According to r2SCAN+D3(BJ), C26H16O2 (space group P21/c, #14) (at 1.5 GPa) has a hole mass (harmonic mean over directions) of 1.517 m_e.
According to PBEsol, CdMg2ZnS4 (space group P3m1) has a hole mass (harmonic mean over directions) of 0.533 m_e, a shear modulus (Hill average) of 19.88 GPa, a Young's modulus (Hill average) of 53.96 GPa, an elastic constant C11 of 90.05 GPa and an elastic constant C12 of 50.91 GPa.
According to r²SCAN, Hf2La2O7 (space group P21, #4) (on the lattice of La2Ti2O7) (remark: doubtful: two programs disagree under PBEsol) has a hole mass (harmonic mean over directions) of 2.558 m_e.
At the r2SCAN+D3(BJ) level, delta-GaSe (+3.6% shear strain between [11-20] and [0001]) shows a hole mass (harmonic mean over directions) of 0.308 m_e, an energy relative to the unstrained cell of 0.935 meV/atom and a shear stress of 0.335 GPa. As measured, GaSe (P63mc) has a hole mass of 2.16 m_e (film, 1 layer, in the basal plane, room-temperature ARPES).
According to PBEsol, FeSbO4 (space group C2) (remark: doubtful) has a hole mass (harmonic mean over directions) of 2.636 m_e.
At the r²SCAN level, MgCd4Se5 (space group I-4, #82) shows a hole mass (harmonic mean over directions) of 0.313 m_e.
At the r²SCAN level, Li2NaTa3O9 (space group P-3m1) shows a hole mass (harmonic mean over directions) of 1.713 m_e.
At the PBEsol level, CdSr2F6 (space group Cmce, #64) (remark: doubtful) shows a hole mass (harmonic mean over directions) of 5.601 m_e.
According to rev-vdW-DF2, LaH2Br (space group R-3m, #166) (+2.25% shear strain between [11-20] and [0001]) has a hole mass (harmonic mean over directions) of 0.603 m_e, an energy relative to the unstrained cell of 0.280 meV/atom and a shear stress of 0.213 GPa.
At the LDA level, CaAt2 (space group P-3m1, #164) shows a hole mass (harmonic mean over directions) of 0.580 m_e.
According to LDA, CuCs3Ge4 (space group Pmmn, #59) (remark: doubtful) has a hole mass (harmonic mean over directions) of 0.467 m_e.
At the PBEsol level, AlIn3S4 (space group Cc) shows a hole mass (harmonic mean over directions) of 0.428 m_e and an energy relative to the Pm order of -7.275 meV/atom.
According to LAK, Tl2CaSe2O8 (space group R-3m, #166) has a hole mass (harmonic mean over directions) of 2.004 m_e.
At the HSE06 level, C12O12Ru4S4 (space group I-43m, #217) (remark: doubtful) shows a hole mass (harmonic mean over directions) of 7.903 m_e.
At the PBEsol level, CuK4Br5 (space group R3m, #160) shows a hole mass (harmonic mean over directions) of 2.561 m_e.
At the r²SCAN level, SrTlO6Cl (space group P312) (remark: doubtful: two programs disagree under PBEsol) shows a hole mass (harmonic mean over directions) of 5.803 m_e.
According to AK13, Sc4AlSiNO8 (space group P21/c) (remark: doubtful) has a hole mass (harmonic mean over directions) of 4.649 m_e.
According to r²SCAN, BiYO2Se (space group Cmcm, #63) (+2.4% biaxial strain in the (100) plane) has a hole mass (harmonic mean over directions) of 0.636 m_e, an energy relative to the unstrained cell of 10.25 meV/atom and a mean in-plane stress, positive in tension of 3.658 GPa.
According to r²SCAN, Be3Mg4S6Se (space group R3m, #160) has a hole mass (harmonic mean over directions) of 0.678 m_e.
According to r2SCAN+rVV10, AlInS2 (space group Pnma, #62) has a hole mass (harmonic mean over directions) of 0.440 m_e and an energy relative to the I4/mcm structure of 132.6 meV/atom.
At the mTASK level, Mg2PbSe2Te (space group Immm, #71) (+0.75% uniaxial strain along [001]) shows a hole mass (harmonic mean over directions) of 0.153 m_e.
At the r²SCAN level, Pb4CdS5 (space group I4/mmm, #139) (+2% uniaxial strain along [100], other dimensions held) shows a hole mass (harmonic mean over directions) of 0.272 m_e, an energy relative to the unstrained cell of 2.529 meV/atom and a uniaxial stress, positive in tension of 1.669 GPa.
According to PBEsol, Sr2ScAuO6 (space group Fm-3m) (remark: doubtful) has a hole mass (harmonic mean over directions) of 2.174 m_e.
At the PBEsol level, CN (space group Pnnm, #58) shows a hole mass (harmonic mean over directions) of 0.631 m_e.
According to GLLB-SC, CdBH5 (space group C2/c, #15) (on the lattice of ZnBH5) has a hole mass (harmonic mean over directions) of 0.918 m_e.
According to r²SCAN, Bi2CuNaO2Se2 (space group P-4m2, #115) (remark: doubtful) has a hole mass (harmonic mean over directions) of 0.843 m_e.
At the MVS level, SnSiSSe3 (space group P21/m, #11) (remark: doubtful) shows a hole mass (harmonic mean over directions) of 0.492 m_e.
According to r2SCAN+rVV10, Mn2GeBr6 (space group P-31c) (remark: doubtful) has a hole mass (harmonic mean over directions) of 1.421 m_e.
According to mBJ, Ti2Ga2O7 (space group C2/m, #12) has a hole mass (harmonic mean over directions) of 2.071 m_e.
According to rSCAN, RbHg2GaTe4 (space group I222) (on the lattice of RbHg2InTe4) (remark: doubtful) has a hole mass (harmonic mean over directions) of 1.252 m_e.
According to PBEsol, Hf3Ba4O10 (space group I4/mmm, #139) (remark: doubtful) has a hole mass (harmonic mean over directions) of 1.412 m_e.
At the r2SCAN+D3(BJ) level, Ne (space group Im-3m) (remark: doubtful: two programs disagree under rVV10) shows a hole mass (harmonic mean over directions) of 5.624 m_e.